Calculations on Ag3Ga2AlSe6 [I-4] with PBE0 yield a calculated widest gap in the density of states around EF of 2.236 eV and a calculated gap between the highest occupied and lowest unoccupied levels of 2.236 eV.
With HISS, we obtain for Zn11CdS2Se10 [P1] (close pair) a calculated widest gap in the density of states around EF of 2.797 eV and a calculated gap between the highest occupied and lowest unoccupied levels of 2.797 eV.
Calculations on an antimony-for-lead substitution (Sb_Pb) (site 1 of 4) in trigonal Sn2Pb4Se5Te [#156] (1 in every 12 substituted) with HLE16 yield a calculated widest gap in the density of states around EF of 1.026 eV and a calculated gap between the highest occupied and lowest unoccupied levels of 0.000 eV.
Calculations on a gallium-for-boron substitution (Ga_B) in rhombohedral SrB2PtO6 [#148] (1 in every 8 substituted) with DFT-HSE06 yield a calculated widest gap in the density of states around EF of 3.796 eV and a calculated gap between the highest occupied and lowest unoccupied levels of 3.796 eV.
Calculations on a magnesium-for-aluminum substitution (Mg_Al) (site 1 of 3) in monoclinic Al3Ga3P5Sb [#8] (1 in every 9 substituted) with DFT (LDA) yield a calculated widest gap in the density of states around EF of 0.611 eV and a calculated gap between the highest occupied and lowest unoccupied levels of 0.000 eV.
With GW (G0W0@r2SCAN), we obtain for orthorhombic CdCu2SiS4 [#31] a calculated widest gap in the density of states around EF of 1.757 eV and a calculated gap between the highest occupied and lowest unoccupied levels of 1.757 eV. When CdCu2SiS4 (Pmn21) is measured, the band gap is 2.52 eV (powder, UV/Vis/NIR diffuse reflectance).
With DFT-HSE06, we obtain for Pt substituting for Ni in Mg2NiO4 [Imma] (1 in 4) a calculated widest gap in the density of states around EF of 1.455 eV and a calculated gap between the highest occupied and lowest unoccupied levels of 1.455 eV.
With DFT-PBEsol, we obtain for Rb substituting for Ba in BaNiO3 [P63mc] (1 in 6) a calculated widest gap in the density of states around EF of 1.105 eV and a calculated gap between the highest occupied and lowest unoccupied levels of 0.000 eV.